[MS2] HfSi in Cmmm, on the lattice of TiSi: calculated E_gap = 0.00 eV
[PBE] delta-Ni2Al3: density of states within about 0.2 eV of the Fermi energy = 0.269 states/eV per atom
[PBE+U] Nb2GdRbO7 in P4/mmm: max. atomic spin moment ms = 6.840 μB
[PBE] CuAu-ordered GaAlAs2: density ρ = 4.327 g cm⁻³, mean nearest-neighbour (NN) spacing = 2.483 Å, a = 4.061 Å, unit-cell edge length c = 5.737 Å, mean distance d_avg of the 4 nearest atoms from the Al site = 2.481 Å
[PBEsol] LiI in Fm-3m, -1% biaxial strain in the (001) plane (remark: without LO-TO splitting): highest Γ-point phonon frequency = 181 cm^-1; vs measured: LiI (Fm-3m): highest zone-centre phonon 144 cm⁻¹ (film, far-infrared transmission)
[PBE] Nb3TaAs2N2 in Cm: atomic volume = 14.2 A^3/atom
[PBE] SnPb2Se3 in P-3m1: G_VRH = 28.00 GPa, Young's modulus (Voigt–Reuss–Hill average) = 70.13 GPa, elastic stiffness constant C11 = 82.41 GPa, elastic stiffness constant C12 = 23.55 GPa, elastic stiffness constant C13 = 35.37 GPa, elastic stiffness constant C33 = 71.09 GPa
[PBEsol] Si3CGe2 in P3m1: atomic volume = 17.5 A^3/atom
[PBEsol] MgZn3O4 in Pmm2, at 10 GPa (remark: doubtful): ⟨ε∞⟩ = 4.314, orientationally averaged refractive index in the long-wavelength limit = 2.077
[PET-OMat-S (machine-learned potential)] AgRe in Cmmm (remark: without LO-TO splitting): highest Γ-point phonon frequency = 175 cm^-1
[PBEsol] Pd3Pt3GeSi2 in P-62m (remark: doubtful: it includes the strain energy of another functional's geometry): formation energy from the elements = -0.64 eV/atom
[PBEsol] Ga5PAs4 in R3m, -1% biaxial strain in the (0001) plane: harmonic average of the effective mass of holes over crystal directions = 0.086 m_0